First-principles data

| formula | symmetry | system | theory | remark | result | lab value |
|---|---|---|---|---|---|---|
| tetragonal KNa$_2$CuO$_2$ | I4mm, tetragonal | at 12 GPa | HSE06 | - | computed E$_g$^dir 3.926 eV | - |
| Rb | Im-3m | +0.8% biaxial strain in the (001) plane | WC | - | DOS near E$_F$ (about ±0.2 eV) 0.887 states/eV per atom; avg. Fermi velocity v$_F$ 7.324 10⁵ m/s | - |
| ferroelectric LiNbO$_3$ | R3c, rhombohedral | at 4 GPa | LAK | - | electron effective mass 1.30 m₀ | - |
| InP | - | - | TPSS | - | computed energy gap 0.59 eV | band gap = 1.29 eV (298 K) |
| TiRuCN | P3m1 | - | PBEsol | - | formation energy per atom -0.30 eV per atom | - |
| CuAu-ordered Ga$_2$PAs | - | - | B3LYP | - | computed E$_g$^dir 2.300 eV | GaP0.5As0.5 (alloy, F-43m): smallest direct gap = 2.04 eV (polycrystal, 1e+17 carriers per cm³, 300 K, electroreflectance) |
| AlAs | - | +2% biaxial strain in the (111) plane, other dimensions held | GW (G0W0 from PBEsol) | - | computed E$_g$^dir 2.438 eV | unstrained AlAs (zincblende, F-43m): smallest direct gap = 3.14 eV (300 K, transmission) |
| hcp Ag | - | +0.5% biaxial strain in the (0001) plane | PBEsol | - | average volume per atom 16.8 Å³/atom | unstrained Ag (P63/mmc): volume = 17.81 Å³/atom (diffraction) |
| trigonal HfSiC$_2$ | P3m1, trigonal | -1.6% uniaxial strain along [1-100] | PBE | - | hole effective mass (harmonic mean over directions) 0.696 m₀; strain energy per atom 2.273 meV per atom; axial stress under uniaxial loading (tensile positive) -3.391 GPa | - |
| tetragonal CdHgS$_2$ | P$\bar{4}$m2, tetragonal | - | MS2 | - | average volume per atom 25.7 Å³/atom | - |
| β-NaN$_3$ | - | - | PBEsol | - | computed energy gap 4.00 eV | - |
| hexagonal BaScGeH | P$\bar{6}$m2, hexagonal | - | PBEsol | - | bulk modulus 50 GPa | - |
| β-Li$_3$Sb | - | +0.8% uniaxial strain along [110] | PBE | - | strain energy per atom 0.198 meV per atom; axial stress under uniaxial loading (tensile positive) 0.457 GPa | - |
| rhombohedral CaB$_2$SnO$_6$ | R$\bar{3}$, rhombohedral | - | PBEsol | - | bulk modulus 124 GPa | - |
| tetragonal LiAg | P4/mmm, tetragonal | - | r2SCAN+D4 | doubtful: the cell and its end members may not have kept one structure | ΔE$_{mix}$ vs. Fm$\bar{3}$m Li and Fm$\bar{3}$m Ag -149.3 meV per atom | - |
| rock-salt NaBr | Fm-3m | -1% uniaxial strain along [001] | MACE-MPA-0 (machine-learned potential) | - | strain energy per atom 0.308 meV per atom; axial stress under uniaxial loading (tensile positive) -0.368 GPa | - |
| trigonal Ti$_3$Ru$_2$Os | P$\bar{3}$m1, trigonal | - | PET-OMAD-S (machine-learned potential) | - | shear sound speed (polycrystalline) 3.219 km s⁻¹; Debye temperature Θ$_D$ from the average sound velocity 441.4 K | - |
| hcp Re | - | at 5 GPa | rev-vdW-DF2 | - | average volume per atom 14.6 Å³/atom | Re (P63/mmc) at ambient pressure: volume = 14.71 Å³/atom (diffraction) |
| trigonal CaMg$_2$P$_2$ | P$\bar{3}$m1, trigonal | - | PET-OMat-S (machine-learned potential) | - | average volume per atom 21.8 Å³/atom | - |
| tetragonal WNbGeSi$_3$ | P4mm, tetragonal | - | PBE | - | average volume per atom 14.6 Å³/atom | - |
| cubic V | Im$\bar{3}$m, cubic | -0.75% biaxial strain in the (110) plane | MACE-MPA-0 (machine-learned potential) | - | average volume per atom 13.2 Å³/atom | unstrained V (Im-3m): volume = 13.85 Å³/atom (300 K, diffraction) |
| tetragonal GaScIn$_2$N$_4$ | I$\bar{4}$m2, tetragonal | - | r2SCAN+rVV10 | - | computed E$_g$^dir 1.033 eV | - |
| hexagonal close-packed Tc | - | - | PBEsol | - | ab-plane electron-phonon resistivity at 300 K 15.48 micro-ohm cm; ρ$_c$ (phonon-limited, 300 K) 11.12 micro-ohm cm; e-ph coupling constant 0.886; electron mean free path λ (300 K) 4.192 nm | resistivity = 18.5 μΩ cm (hcp, 298 K), resistivity = 23 μΩ cm, electron–phonon coupling constant = 0.78 (by McMillan's formula, from Tc with mu* = 0.13) |
| MgCuSn | F-43m | - | PET-OMAD-S (machine-learned potential) | - | longitudinal acoustic velocity (polycrystalline average) 4.438 km s⁻¹; shear sound speed (polycrystalline) 2.489 km s⁻¹; Debye temperature Θ$_D$ from the average sound velocity 307.0 K | - |
| tetragonal ScInN$_2$ | P$\bar{4}$m2, tetragonal | - | WC | - | computed energy gap 1.24 eV | - |
| α-Ti | - | -3.6% biaxial strain in the (0001) plane | GFN1-xTB (tight binding) | - | strain energy per atom 42.46 meV per atom; average of the two in-plane principal stresses (tension taken as positive) -11.30 GPa | - |
| hexagonal HfB$_2$ | - | - | PBE | - | ρλ product along [001] 22.66 10⁻¹⁶ Ω m² | - |
| hexagonal LiIS$_3$ | P6$_3$, hexagonal | - | SevenNet-0 (machine-learned potential) | - | frequency of the lowest Γ-point optical mode (negative values denote imaginary frequencies) -215.3 cm-1 | - |
| L10 PtZn | P4/mmm | at 7.5 GPa | LDA | - | frequency of the lowest Γ-point optical mode (negative values denote imaginary frequencies) 178.7 cm-1 | - |
| rhombohedral HfTiGe | R3m, rhombohedral | - | PET-OMat-S (machine-learned potential) | - | elastic stiffness c11 107.5 GPa; elastic stiffness c12 108.4 GPa; elastic stiffness c13 79.88 GPa; elastic stiffness c33 170.7 GPa; elastic stiffness c44 73.11 GPa | - |
| orthorhombic InGaBP$_3$ | Imm2, orthorhombic | - | PBEsol | doubtful: the gap is so narrow that the bands may be inverted | electron effective mass 0.31 m₀ | - |
| cubic AuZn$_2$ | Fm$\bar{3}$m, cubic | - | PBE | - | DOS near E$_F$ (about ±0.2 eV) 0.376 states/eV per atom; avg. Fermi velocity v$_F$ 10.98 10⁵ m/s | - |